Simulation summary

[hybrid DFT (HSE06)] B2 IrAl in Pm-3m, cubic, -0.75% uniaxial strain along [001]: volume = 13.3 Å³ per atom
[MACE-MPA-0 (machine-learned potential)] CaAg6Sb2 in P4/mmm: volume = 22.2 Å³ per atom
[DFT (r2SCAN)] CaPtAl4Ge2 in R-3m, rhombohedral: volume = 19.8 Å³ per atom
[PET-MAD-S 1.6 (machine-learned potential)] Ga2B3N5 in Cm, monoclinic, +0.75% biaxial strain in the (010) plane: volume = 7.9 Å³ per atom
[vdW-DF2] Hf5TaVC3 in P3m1, trigonal: volume = 16.9 Å³ per atom
[r2SCAN+D3(BJ)] SiHBr3 in P63, hexagonal, at 4 GPa: volume = 23.1 Å³ per atom
[HSE06+D3(BJ)] C9H11NO3 in P1, at 2 GPa (remark: doubtful: the cell isn't fully relaxed): volume = 8.1 Å³ per atom [measured: C9H11NO3 (P1) at ambient pressure: volume 9.32 Å³/atom (173 K, diffraction)]
[DFT (PBEsol)] Nb2Ni in Cmmm, orthorhombic, Amm2 order: volume = 15.2 Å³ per atom
[HSE06+D3] C18H4F4N4S4 in P-1, triclinic, at 4.5 GPa: volume = 10.3 Å³ per atom [measured: C18H4F4N4S4 (P-1) at ambient pressure: volume 12.15 Å³/atom (93 K, diffraction)]
[PET-OMat-S (machine-learned potential)] rock-salt CdO, +2% biaxial strain in the (001) plane: volume = 13.9 Å³ per atom [measured: unstrained CdO (Fm-3m): volume 12.94 Å³/atom (diffraction)]
[MACE-MPA-0 (machine-learned potential)] palmierite-type Sr3V2O8, -1% biaxial strain in the (10-10) plane: volume = 14.6 Å³ per atom [measured: unstrained Sr3V2O8 (R-3m): volume 14.10 Å³/atom (diffraction)]
[TM] Pt2CuZn in Pmmm, orthorhombic: volume = 13.6 Å³ per atom
[DFT (r2SCAN)] Nb3W5 in Im-3m, cubic, -1.2% biaxial strain in the (001) plane: volume = 16.3 Å³ per atom
[rev-vdW-DF2] SeBr3 in Cm: volume = 30.9 Å³ per atom
[MS0] Y4Li2InGa in R-3m, rhombohedral: volume = 24.5 Å³ per atom
[HSE06+D3(BJ)] C3H6Cl6Si3 in P-1, triclinic, at 0.5 GPa: volume = 15.9 Å³ per atom [measured: C3H6Cl6Si3 (P-1) at ambient pressure: volume 17.37 Å³/atom (293 K, diffraction)]
[DFT (LDA)] CaScSb2 in I4/mmm, tetragonal, +2.4% biaxial strain in the (001) plane: volume = 27.2 Å³ per atom
[DFT (r2SCAN)] CaTaNO2 in Imma, orthorhombic: volume = 12.9 Å³ per atom
[DFT (PBEsol)] Sr4BiBr5 in C2/m: volume = 37.6 Å³ per atom
[PET-OMat-S (machine-learned potential)] LaRhPdSbAs in P4/nmm, tetragonal, -3% biaxial strain in the (001) plane: volume = 20.5 Å³ per atom
[r2SCAN+rVV10] YbNi2Ge2 in I4/mmm, tetragonal, -1.5% uniaxial strain along [001]: volume = 15.6 Å³ per atom
[HSE06+D3(BJ)] C10H8ClN3 in P-1, triclinic: volume = 10.3 Å³ per atom [measured: volume 10.36 Å³/atom (100 K, diffraction)]
[hybrid DFT (HSE06)] CsFeI3 in P63/mmc, hexagonal, spins alternating (0001) planes: volume = 41.2 Å³ per atom
[MS0] CsRbPtC2 in P3m1, trigonal: volume = 28.4 Å³ per atom
[SevenNet-0 (machine-learned potential)] Cd2SSe in Cccm: volume = 22.3 Å³ per atom
[DFT (PBEsol)] In5NP2As2 in R3m: volume = 24.4 Å³ per atom
[hybrid DFT (HSE06)] CaPt4In2Sn in R-3m: volume = 18.6 Å³ per atom
[GAM] In3Al4AsBi6 in R3m, rhombohedral, -0.8% uniaxial strain along [0001]: volume = 36.8 Å³ per atom
[DFT (r2SCAN)] Sr3NbN3 in Cmcm: volume = 20.2 Å³ per atom
[DFT (PBEsol)] MoWIr2Co4 in Amm2, orthorhombic: volume = 12.3 Å³ per atom
[r2SCAN+D3(BJ)] As2SSe2 in C2/m, at 0.5 GPa: volume = 23.0 Å³ per atom
[DFT (r2SCAN)] rhombohedral BiAlO3 in R3c, -0.5% biaxial strain in the (11-20) plane: volume = 11.0 Å³ per atom